VSn$_{2}$ (P6$_{4}$22) by DFT (r2SCAN) (remark: doubtful) -> heat of formation 0.2 eV atom⁻¹
KGa (0 1 0) (Pnma), film 8.9 angstroms in thickness by mTASK -> electron affinity 1.3 eV
TaV2MoO6 (P1), F substituting for O (site 2 of 2), 1 in 18 by hybrid DFT (HSE06) (remark: doubtful) -> calculated largest energy gap near the Fermi level 1.204 eV, calculated highest occupied to lowest unoccupied eigenvalue gap 1.204 eV, total spin magnetic moment of the cell 8 Bohr magnetons, largest single-site spin moment (m$_{max}$) 2.483 Bohr magnetons
wurtzite AlAs (P63mc), (11-20) surface, 14.0 Å film by HSE06@PBE -> calculated minimum direct band gap 2.442 eV [expt.: bulk AlAs (zincblende, F-43m): smallest direct gap = 3.0 eV]
β-ZrSi by HSEsol -> N(E) within ~0.4 eV of E$_{F}$ 0.255 states/eV per atom
Ca$_{3}$GeS$_{4}$ (Pmm2), Te-on-S substitution ($\mathrm{Te_{S}}$) (next to 2 Ca and 4 Ge), on 1 of 16 sublattice sites by MS2 (remark: doubtful: it includes the strain energy of another functional's geometry) -> substitution energy 0.9 eV
KH$_{2}$N (P2$_{1}$2$_{1}$2), neutral vacancy on the H sublattice ($\mathrm{V_{H}}$), 32-site supercell by DFT (LDA) -> total spin magnetic moment of the cell 1 Bohr magnetons, largest single-site spin moment (m$_{max}$) 0.535 Bohr magnetons
Ga$_{2}$Al$_{3}$BAs$_{6}$ (Pm), Si-on-Ga substitution ($\mathrm{Si_{Ga}}$) (site 2 of 2), on 1 of 4 sublattice sites by hybrid DFT (HSE06) -> calculated largest energy gap near the Fermi level 1.151 eV, calculated highest occupied to lowest unoccupied eigenvalue gap 0.000 eV
HfS$_{3}$ (P2$_{1}$/m), Pd-on-Hf substitution ($\mathrm{Pd_{Hf}}$), on 1 of 8 sublattice sites by DD-r²SCANH (remark: doubtful) -> calculated largest energy gap near the Fermi level 1.215 eV [expt.: undoped HfS3 (monoclinic P2_1/m, P21/m): band gap = 2.45 eV (single crystal, UV-VIS absorption)]
ScRu$_{2}$Bi, (110) surface slab, ca. 9 Å thick by DFT (r2SCAN) -> work function φ 4.0 eV
Zr$_{2}$PdAl (1 1 0) (P4/mmm), film 4.2 angstroms in thickness by r²SCAN+D3(BJ) -> N(E) within ~0.2 eV of E$_{F}$ 1.393 states/eV per atom
Cd5ZnSTe5 (Pmm2), neutral Te vacancy (site 2 of 5), 24-atom cell, from the pure elements by DFT (LDA) (remark: doubtful: it includes the strain energy of another functional's geometry) -> formation energy 3.0 eV